DFT results

1. rhombohedral Al₂NP in R3m, No. 160, ordered, space group Pm, 50% unlike pairs: PBEsol cell volume per atom 15.0 Å³ per atom
2. Ga3AlN4 in Cm, -2.4% uniaxial strain along [001]: PBEsol cell volume per atom 11.0 Å³ per atom
3. tetragonal SnS in P4/nmm, No. 129: r2SCAN+rVV10 cell volume per atom 25.3 Å³ per atom [observed: SnS (Pnma): volume 24.54 Å³/atom (diffraction)]
4. monoclinic Sb₂Ga₂PAs₃ in Cm, No. 8: PBEsol cell volume per atom 23.6 Å³ per atom
5. EuYN2 in P-6m2, at 5 GPa: PBEsol cell volume per atom 16.7 Å³ per atom
6. hexagonal HfSiO₄ in P6₃mc, No. 186: r2SCAN (remark: doubtful) cell volume per atom 22.9 Å³ per atom [observed: HfSiO4 (I41/amd): volume 10.73 Å³/atom (diffraction)]
7. trigonal Li₂F in P3̄m1, No. 164, +1.6% [112̄0] uniaxial strain: PET-OMAD-S (machine-learned potential) cell volume per atom 11.7 Å³ per atom
8. rock-salt PbSe in Fm3̄m, No. 225: PBE cell volume per atom 29.9 Å³ per atom [observed: volume 28.45 Å³/atom (120 K, diffraction)]
9. monoclinic Dy₂FeGa₂ in C2/m, No. 12: PBE cell volume per atom 20.9 Å³ per atom
10. zinc-blende GaSb: LDA cell volume per atom 27.6 Å³ per atom
11. InAlO3 in P63/mmc: r2SCAN cell volume per atom 10.9 Å³ per atom
12. orthorhombic ordered Ta₅Ge₂.₅Si₀.₅ in Fmm2, No. 42, (001) biaxial strain, ε = +1.2%: PBEsol cell volume per atom 16.4 Å³ per atom
13. trigonal InGa₃N₃As in P3m1, No. 156: PBEsol cell volume per atom 14.9 Å³ per atom
14. rhombohedral Mg₂Sn₂As₃ in R3m, No. 160, (101̄0) biaxial strain, ε = -3%: PBE cell volume per atom 23.1 Å³ per atom
15. cubic EuCdTi₂O₆ in Fm3̄m, No. 225, at a pressure of 12 GPa: PBEsol cell volume per atom 10.9 Å³ per atom
16. Mg5Zn2S7 in Immm: vdW-DF-cx cell volume per atom 17.6 Å³ per atom